Computed values

| Compound | Symmetry | System | Functional | Remark | Result | experimental value |
|---|---|---|---|---|---|---|
| wilkmanite (Ni3Se4) | C2/m | +1.5% (010) biaxial strain | GGA-PBE | - | volume per atom 17.1 Å^3/atom | unstrained Ni3Se4 (C2/m): volume 16.79 Å³/atom (diffraction) |
| ordered Ta0.75Nb0.25NO | Cm | -3% (100) biaxial strain | HSE06@PBE | - | theoretical bandgap 3.46 eV | - |
| hcp Mo | - | - | GGA-PBEsol | doubtful: it includes the strain energy of another functional's geometry | energy relative to bcc 455.6 meV/atom | - |
| anti-ThCr2Si2-type La2BiO2 | - | - | SevenNet-l3i5 (machine-learned potential) | - | E_form -2.70 eV per atom | - |
| Ge3Si5 | Cmm2 | +1.6% uniaxial strain along [010], other dimensions held | Tersoff (force field) | without LO-TO splitting | top zone-centre optical mode 508 cm^-1 | - |
| CsCl-type LiAg | Pm-3m | - | CHGNet 0.3.0 (machine-learned potential) | without LO-TO splitting | top zone-centre optical mode 243 cm^-1 | - |
| Eu3GeSi | Cmmm | - | PBE+U | - | magnetic moment per atom 4.45 μ_B/atom | - |
| 6H-ZnS | - | P63mc starting geometry (form 1) | DFT-LDA | - | volume per atom 19.0 Å^3/atom | ZnS (16-layer polytype, P63mc): volume 19.78 Å³/atom (diffraction) |
| LaScO3 | I4/mcm | - | vdW-DF | - | E_form -3.77 eV per atom | - |
| Zn6S5Se | P3m1 | - | GGA-PBEsol | - | E_form -0.78 eV per atom | - |
| ordered K0.5Na0.5TaS3 | P4/mmm | - | GGA-PBEsol | - | volume per atom 22.0 Å^3/atom | - |
| ordered MgSe0.75S1.25 | P1 | - | PBE+D3(BJ) | - | theoretical bandgap 0.38 eV | - |
| Zr5NbN6 | P-3m1 | cell parameters taken from Ti5NbN6 | PBE+SOC | - | average DOS within approximately ±0.4 eV of the Fermi level 0.283 states/eV per atom | - |
| ordered Cd0.75Hg0.25Te | Pm | +3% uniaxial strain parallel to [010] | WC | doubtful: the gap is so narrow that the bands may be crossed or inverted | theoretical bandgap 0.03 eV | Cd0.75Hg0.25Te (alloy, F-43m): optical gap 1.15 eV (film, electrodeposited as x = 0.72, annealed at 300 C with Hg loss, optical absorption) |
| ordered Sn1.5Si3.5C | P3m1 | at a pressure of 6 GPa | PET-OMAD-S (machine-learned potential) | - | volume per atom 19.4 Å^3/atom | - |
| β-NiZn | Pm-3m | - | DFT-LDA | - | volume per atom 11.0 Å^3/atom | volume 12.30 Å³/atom (diffraction) |
| FeMnSSe | R3m | - | HSEsol | - | largest atomic spin magnetic moment 4.106 μB | - |
| HfO2 | Pbca | +2.4% biaxial strain in (001), no Poisson relaxation | GGA-PBE | - | average in-plane stress (tensile positive) 11.18 GPa | - |
| HfPt2Se6 | C2/m | - | PBE+D3(BJ) | without LO-TO splitting | top zone-centre optical mode 230 cm^-1 | - |
| NbWO4 | Cmmm | +1.2% biaxial strain in the (001) plane | GGA-PBEsol | - | average DOS within approximately ±0.2 eV of the Fermi level 0.496 states/eV per atom; E_strain 5.354 meV/atom; average in-plane stress (tensile positive) 6.576 GPa | - |
| Sc3Fe2AlO9 | Cmmm | - | GGA-PBEsol | - | volume per atom 9.6 Å^3/atom | - |
| TaNbN2 | C2/m | at 6 GPa | r2SCAN meta-GGA | - | average DOS within approximately ±0.2 eV of the Fermi level 0.297 states/eV per atom | - |
| K2WCl6 | Fm-3m | at a pressure of 1 GPa | HSEsol | - | theoretical bandgap 0.00 eV | - |
| Cd2SSe | P3m1 | +2% uniaxial strain along [0001] | GGA-PBE | - | E_strain 1.862 meV/atom; σ (uniaxial, tension positive) 1.226 GPa | - |
| ordered Sn0.5Si0.5O2 | F-43m | - | GW (G0W0@PBEsol) | - | theoretical bandgap 5.90 eV | - |
| ordered W0.5Mo0.5O3 | P4/n | +2.4% biaxial strain in (001), no Poisson relaxation | GGA-PBEsol | - | average in-plane stress (tensile positive) 2.767 GPa | - |
| ordered Sn0.5Ge0.25Si0.25 | Cm | - | RPBE | doubtful: it includes the strain energy of another functional's geometry | E_form 0.10 eV per atom | - |
| ZrW2N3 | I4/mmm | - | r2SCAN meta-GGA | - | average DOS within approximately ±0.2 eV of the Fermi level 0.469 states/eV per atom | - |
| ThAu | Cmcm | +3% (001) biaxial strain | SevenNet-l3i5 (machine-learned potential) | - | volume per atom 26.9 Å^3/atom | - |
| ZrPCl | P3m1 | +2.4% biaxial strain in (0001), no Poisson relaxation | DFT-LDA | - | E_strain 10.23 meV/atom; average in-plane stress (tensile positive) 2.953 GPa | - |
| ordered Sn0.5Ge0.5Se0.5Te0.5 | - | 2D slab, uniaxial Δa/a0 = +1.6%, with a the shortest lattice vector | rev-vdW-DF2 | doubtful | conduction band minimum below the vacuum level 3.45 eV | - |
| Cr4CN3 | Pm-3m | - | GGA-PBEsol | not the ground state | elastic-constant Debye temperature TD 742.0 K | - |